DFT results

* SrCu₂GeS₄ (space group I4̄2m, No. 121): MACE-MPA-0 (machine-learned potential) (remark: doubtful: it relaxed to a cell whose proportions differ from the given one's by over 8%) volume 21.4 Å³ per atom; vs expt.: SrCu2GeS4 (P32): volume 20.81 Å³/atom (diffraction)
* YSbO4 (space group I41/amd): GGA-PBEsol shear modulus (Hill average) 45.13 GPa, Young's modulus (Hill average) 121.4 GPa, elastic constant C11 216.0 GPa, elastic constant C12 57.03 GPa, elastic constant C13 92.39 GPa
* BaSn₇P₁₀ (space group P1, No. 1): r²SCAN density 4.439 g/cm³, mean distance to the nearest neighbour 2.562 Å, lattice constant a 6.792 Å, lattice constant b 8.831 Å, lattice constant c 8.883 Å, mean distance from the Sn site to its 4 nearest neighbours 2.529 Å
* TiCoPtAl (space group F-43m): SCAN reflectance at 589 nm 48.54 %, refractive index at 589 nm 4.847, extinction coefficient at 589 nm 1.868, refractive index at 193 nm 2.256, extinction coefficient at 193 nm 2.568
* MoIr₇ (space group P6̄m2, No. 187): GGA-PBEsol density of states within about 0.2 eV of the Fermi level 0.958 states/eV per atom, shear modulus (Hill average) 170.4 GPa, Young's modulus (Hill average) 444.4 GPa, elastic constant C11 650.9 GPa, elastic constant C12 225.7 GPa, elastic constant C13 238.8 GPa
* A15 Zr₃Au, (110) biaxial strain, ε = -2%: GGA-PBEsol density of states within about 0.2 eV of the Fermi level 1.056 states/eV per atom, energy relative to the unstrained cell 10.61 meV/atom, mean in-plane stress, positive in tension -4.476 GPa
* GeSi₅ (space group P2/c, No. 13), (001) biaxial strain, ε = +2%: GGA-PBEsol (remark: doubtful: the gap is so narrow that the bands may be crossed or inverted) theoretical smallest direct gap 0.148 eV
* Co₃FePdNi₃ (space group P4mm, No. 99): MACE-MPA-0 (machine-learned potential) bulk modulus 199 GPa
* Ta₂InSe₂S₂ (space group Cc, No. 9), Cc chemical order, 71% hetero-pairs: PET-OMat-S (machine-learned potential) transverse speed of sound in a polycrystal 1.625 km/s, elastic Debye temperature 184.4 K
* A15 Ta₃Sn, +2% biaxial strain parallel to (110), zero out-of-plane strain: r²SCAN theoretical band gap 0.00 eV; vs expt.: unstrained Ta3Sn (A15, Pm-3n): band gap 0 eV (a metal, no gap)
* Zr₄HfCrN₆ (space group C2/m, No. 12): r²SCAN formation energy -1.48 eV per atom
* ScOCl (space group Pmmn, No. 59): HSE06+D3(BJ) (remark: doubtful) electron effective mass 1.42 electron masses
* AuTaH₆ (space group R3̄m, No. 166): SevenNet-0 (machine-learned potential) (remark: doubtful: it relaxed to a cell whose proportions differ from the given one's by over 8%) volume 7.4 Å³ per atom
* CdZn₃SnO₆ (space group R3m, No. 160): GW (G0W0@HSE06) theoretical smallest direct gap 1.620 eV
* ErSeBr (space group Pmmn): LDA (remark: not the ground state) largest spin moment on one atom 2.633 μB
* MgCr₅S₈ (space group F4̄3m, No. 216): MACE-MPA-0 (machine-learned potential) longitudinal speed of sound in a polycrystal 5.711 km/s, transverse speed of sound in a polycrystal 2.711 km/s, elastic Debye temperature 341.4 K